formula; symmetry; system; experimental value; method; remark; result
InGa3N2As2; Cmm2; -; -; vdW-DF2; -; density of states within about 0.4 eV of the Fermi level 0.134 states/eV per atom
rhombohedral iron(III) oxide; R3̄c; substitutional tungsten impurity at the iron site (WFe), 1 out of 16; -; optB86b-vdW+U; -; "density of states within about 0.4 eV of the Fermi level 0.084 states/eV per atom; spin polarisation near the Fermi level -97.47 %; net spin moment of the cell 72 μB; largest spin moment on one atom 4.452 μB"
monoclinic PdHfSi; P2₁/m; -; -; rev-vdW-DF2; -; density of states within about 0.4 eV of the Fermi level 0.307 states/eV per atom
Ti2C; I41/amd; Au substituting for Ti, 1 in 16; -; DFT-r2SCAN; -; density of states within about 0.4 eV of the Fermi level 0.632 states/eV per atom
tetragonal Ga₄Au₃PdBa₂; P4̄m2; neutral palladium antisite on the gallium site (PdGa) (site 1 of 3), 30 atoms per supercell; -; DFT-PBEsol; -; density of states within about 0.4 eV of the Fermi level 0.518 states/eV per atom
orthorhombic Ti₃Ta₅C₈; C222; neutral titanium antisite on the tantalum site (TiTa) (site 2 of 4), 32 atoms per supercell; -; DFT-r2SCAN; -; density of states within about 0.4 eV of the Fermi level 0.284 states/eV per atom
NiAl8; I4/mmm; neutral Ni-on-Al antisite (next to 11 Al and 1 Ni), 27-atom cell; -; DFT-PBEsol; -; density of states within about 0.4 eV of the Fermi level 0.441 states/eV per atom
hexagonal Mn₆YGe₆; P6/mmm; -; ordered moment 1.98 μB (for Mn, 2 K, neutron diffraction); DFT-r2SCAN; -; "density of states within about 0.4 eV of the Fermi level 0.434 states/eV per atom; spin polarisation near the Fermi level -15.61 %; largest spin moment on one atom 2.491 μB"
tetragonal SnCu₃; I4/mmm; neutral carbon interstitial defect (Cᵢ), 32 atoms per supercell; -; SOGGA; -; density of states within about 0.4 eV of the Fermi level 0.310 states/eV per atom
Pt3Al; I4/mcm; Co substituting for Al, 1 in 8; -; DFT-r2SCAN; doubtful: the run may have ended in a false, metastable or unconverged electronic or spin state; "density of states within about 0.4 eV of the Fermi level 0.581 states/eV per atom; spin polarisation near the Fermi level -10.01 %"
orthorhombic PdNbSi; Pnma; substitutional vanadium impurity at the niobium site, with 12.5% vanadium; -; DFT-PBEsol; -; density of states within about 0.4 eV of the Fermi level 0.604 states/eV per atom
HfTaS2Se2; Cm; -; -; r²SCAN+D3(BJ); -; density of states within about 0.4 eV of the Fermi level 0.323 states/eV per atom
hexagonal CuZr₅Sb₃; P6₃/mcm; -; -; optPBE-vdW; -; density of states within about 0.4 eV of the Fermi level 0.617 states/eV per atom
hexagonal InNi₃; P6₃/mmc; substitutional niobium impurity at the indium site (NbIn), 1 out of 6; -; HSE03; -; "density of states within about 0.4 eV of the Fermi level 0.421 states/eV per atom; largest spin moment on one atom 0.684 μB"
CeMnNi4; F-43m; K substituting for Ce, 1 in 4; -; DFT-r2SCAN; -; "density of states within about 0.4 eV of the Fermi level 0.811 states/eV per atom; spin polarisation near the Fermi level -49.00 %; net spin moment of the cell 21.75 μB; largest spin moment on one atom 4.106 μB"
Ru; Fm-3m; Pd substituting for Ru, 1 in 27; -; DFT-r2SCAN; -; density of states within about 0.4 eV of the Fermi level 1.006 states/eV per atom
Sc3Fe7Ga2; C2/m; neutral Fe vacancy (7-fold site), 36-atom cell; -; DFT-PBEsol; -; "density of states within about 0.4 eV of the Fermi level 0.896 states/eV per atom; spin polarisation near the Fermi level -10.96 %; net spin moment of the cell 28.29 μB; largest spin moment on one atom 1.808 μB"
trigonal Rh₂CaBa₃O₉; P3̄m1; substitutional aluminum impurity at the rhodium site (AlRh), 1 out of 4; -; DFT-r2SCAN; -; "density of states within about 0.4 eV of the Fermi level 0.308 states/eV per atom; spin polarisation near the Fermi level -79.02 %; net spin moment of the cell 8 μB; largest spin moment on one atom 1.257 μB"
cubic HfSb; P2₁3; -; -; DFT-PBEsol; -; "density of states within about 0.4 eV of the Fermi level 0.400 states/eV per atom; shear modulus (Hill average) 65.07 GPa; Young's modulus (Hill average) 165.6 GPa; elastic constant C11 240.7 GPa; elastic constant C12 61.65 GPa; elastic constant C44 52.44 GPa"
NiCu7; P2/m; neutral Cu vacancy (site 2 of 5), 32-atom cell; -; DFT-HSE06; -; density of states within about 0.4 eV of the Fermi level 0.279 states/eV per atom
hexagonal Ga₂Pd₄ZrSc; P6̄m2; -; -; DFT-HSE06; -; density of states within about 0.4 eV of the Fermi level 0.473 states/eV per atom
orthorhombic InBa₅Si₂; Fmmm; substitutional aluminum impurity at the indium site (AlIn), 1 out of 4; -; mBEEF; -; density of states within about 0.4 eV of the Fermi level 0.800 states/eV per atom
triclinic Al₁₁FeLa; P1̄; neutral vacant aluminum site (VAl) (next to 12 Al, 1 Fe and 1 La), 26 atoms per supercell; -; r²SCAN-L; -; density of states within about 0.4 eV of the Fermi level 0.466 states/eV per atom
monoclinic Ni₂Pt₄TiZr₅; Pm; -; -; DFT-r2SCAN; -; density of states within about 0.4 eV of the Fermi level 0.723 states/eV per atom